First-principles data

[r2SCAN meta-GGA] Ba2TaIrO6 (#123): lattice constant a = 4.109 Å, cell length c = 8.031 Å, density = 9.110 g/cm^3, average distance from each atom to its closest neighbor = 2.162 Å, shortest Ta–neighbor distance in the first coordination shell = 1.947 Å, maximum distance from Ta to its first-shell neighbors = 2.054 Å
[DFT (PBE)] Mn3SbBi (#166): lattice constant a = 5.782 Å, cell length c = 19.31 Å
[rev-vdW-DF2] LiInO2 (#123), at 20 GPa: lattice constant a = 3.646 Å, cell length c = 2.797 Å, density = 6.866 g/cm^3, average distance from each atom to its closest neighbor = 1.942 Å, shortest Li–neighbor distance in the first coordination shell = 1.823 Å, maximum distance from Li to its first-shell neighbors = 1.823 Å
[DFT (PBE)] Ti8BiO7 (Cmmm), +2.4% biaxial strain in the (001) plane: lattice constant a = 8.041 Å, unit cell dimension b = 17.33 Å, cell length c = 2.982 Å, density = 5.627 g/cm^3, average distance from each atom to its closest neighbor = 2.091 Å, shortest Ti–neighbor distance in the first coordination shell = 2.005 Å
[DFT (PBEsol)] Cd2SnO4 (#55): lattice constant a = 5.589 Å, unit cell dimension b = 9.953 Å, cell length c = 3.207 Å, density = 7.586 g/cm^3, average distance from each atom to its closest neighbor = 2.136 Å; vs experiment: a = 5.546, b = 9.888, c = 3.193 Å (diffraction, on the paper's own axes)
[DFT (PBEsol)] ZnSiN2 (#160): lattice constant a = 3.059 Å, cell length c = 15.49 Å, density = 4.821 g/cm^3, average distance from each atom to its closest neighbor = 1.779 Å
[DFT (PBE)] perovskite YCrO3 (remark: not the ground state): lattice constant a = 5.578 Å, unit cell dimension b = 7.589 Å, cell length c = 5.266 Å, density = 5.628 g/cm^3, average distance from each atom to its closest neighbor = 2.047 Å; vs experiment: a = 7.533, b = 5.521, c = 5.242 Å (orthorhombic perovskite, 321 K, Pmnb setting, time-of-flight neutron powder diffraction, on the paper's own axes), density = 5780 kg/m³
[DFT (PBE)] NiFe (#12), -1.5% biaxial strain in the (100) plane: lattice constant a = 8.401 Å, unit cell dimension b = 2.485 Å, cell length c = 4.323 Å, density = 8.552 g/cm^3, average distance from each atom to its closest neighbor = 2.465 Å, shortest Fe–neighbor distance in the first coordination shell = 2.465 Å; vs experiment: unstrained NiFe (tetrataenite, P4/mmm): density = 8.275 g/cm³ (calculated from cell)
[DFT (PBEsol)] Fe3CoNi (#42), -2.4% biaxial strain in the (100) plane: lattice constant a = 2.961 Å, unit cell dimension b = 3.834 Å, cell length c = 19.08 Å, density = 8.745 g/cm^3, average distance from each atom to its closest neighbor = 2.404 Å, shortest Co–neighbor distance in the first coordination shell = 2.415 Å
[DFT (PBEsol)] Ge3SiO8 (#148): lattice constant a = 6.538 Å, cell length c = 8.172 Å, density = 6.159 g/cm^3, average distance from each atom to its closest neighbor = 1.853 Å, shortest O–neighbor distance in the first coordination shell = 1.825 Å, maximum distance from O to its first-shell neighbors = 1.955 Å
[r²SCAN+D3(BJ)] HfSnSe2Te2 (#6), +1.2% biaxial strain in the (100) plane: lattice constant a = 6.552 Å, unit cell dimension b = 3.877 Å, cell length c = 7.068 Å, density = 6.570 g/cm^3, average distance from each atom to its closest neighbor = 2.740 Å, shortest Te–neighbor distance in the first coordination shell = 2.907 Å
[DFT (PBEsol)] NaVS2 (#12), +4.5% biaxial strain in the (001) plane: lattice constant a = 6.246 Å, unit cell dimension b = 3.583 Å, cell length c = 6.752 Å, density = 3.193 g/cm^3, average distance from each atom to its closest neighbor = 2.536 Å, shortest S–neighbor distance in the first coordination shell = 2.442 Å
[DFT (PBE)] Fe2CrCGe (Cmcm): lattice constant a = 2.807 Å, unit cell dimension b = 9.867 Å, cell length c = 7.781 Å
[DFT (PBEsol)] NaCrO2 (#12), at 8 GPa: lattice constant a = 4.944 Å, unit cell dimension b = 2.939 Å, cell length c = 5.488 Å, density = 4.693 g/cm^3, average distance from each atom to its closest neighbor = 2.052 Å, shortest O–neighbor distance in the first coordination shell = 1.981 Å
[DFT (PBE)] CoNiSi4 (#166), +2% biaxial strain in the (10-10) plane: lattice constant a = 3.777 Å, cell length c = 38.15 Å, density = 4.778 g/cm^3, average distance from each atom to its closest neighbor = 2.315 Å, shortest Co–neighbor distance in the first coordination shell = 2.295 Å, maximum distance from Co to its first-shell neighbors = 2.364 Å
[r2SCAN meta-GGA] Ga2AlN3 (#146): lattice constant a = 5.472 Å, cell length c = 15.39 Å, density = 5.205 g/cm^3, average distance from each atom to its closest neighbor = 1.913 Å
[PBE+D3(BJ)] InGaSe2 (#160): lattice constant a = 3.894 Å, cell length c = 24.34 Å, density = 5.338 g/cm^3, average distance from each atom to its closest neighbor = 2.570 Å, shortest In–neighbor distance in the first coordination shell = 2.616 Å, maximum distance from In to its first-shell neighbors = 2.628 Å
[DFT (PBEsol)] alpha-B6O, -0.8% uniaxial strain along [1-100]: lattice constant a = 5.341 Å, cell length c = 12.27 Å, density = 2.645 g/cm^3, average distance from each atom to its closest neighbor = 1.571 Å, shortest O–neighbor distance in the first coordination shell = 1.480 Å, maximum distance from O to its first-shell neighbors = 1.485 Å; vs experiment: unstrained B6O (B4C type, R-3m): density = 2.65 g/cm³ (powder, calculated from cell for B12O2, X-ray density); unstrained B6O (rhombohedral, alpha-boron related, R-3m): a = 5.385, c = 12.32 Å (hexagonal setting, powder X-ray diffraction)
[DFT (PBEsol)] W2Se3S, two-dimensional structure: lattice constant a = 3.240 Å, unit cell dimension b = 5.608 Å, average distance from each atom to its closest neighbor = 2.461 Å, geometric thickness (center to center of the outermost atoms) = 3.400 Å
[DFT (PBE)] ScGaN2 (#5): lattice constant a = 5.441 Å, unit cell dimension b = 9.279 Å, cell length c = 5.440 Å, density = 5.518 g/cm^3, average distance from each atom to its closest neighbor = 2.144 Å, angle between the a and c axes of the conventional cell = 110.3 degrees
[PBE+D3(BJ)] ZrSe2 (#164), -1.5% uniaxial strain along [11-20]: lattice constant a = 3.728 Å, cell length c = 6.026 Å, density = 5.758 g/cm^3, average distance from each atom to its closest neighbor = 2.674 Å, shortest Zr–neighbor distance in the first coordination shell = 2.674 Å, maximum distance from Zr to its first-shell neighbors = 2.684 Å; vs experiment: unstrained ZrSe2 (CdI2 type, P-3m1): a = 3.79, c = 6.18 Å; unstrained ZrSe2 (P-3m1): density = 5.47 g/cm³
[r2SCAN meta-GGA] Pb2Sn2Se3S (#139), at 1 GPa: lattice constant a = 6.017 Å, cell length c = 12.04 Å, density = 7.014 g/cm^3, average distance from each atom to its closest neighbor = 2.980 Å
[PBE+D3(BJ)] TaMo3Se8 (#187), +0.8% biaxial strain in the (0001) plane: lattice constant a = 3.344 Å, cell length c = 25.28 Å, density = 7.466 g/cm^3, average distance from each atom to its closest neighbor = 2.550 Å, shortest Se–neighbor distance in the first coordination shell = 2.540 Å, maximum distance from Se to its first-shell neighbors = 2.579 Å
[DFT (PBE)] WFeP8 (#163): lattice constant a = 6.183 Å, cell length c = 8.764 Å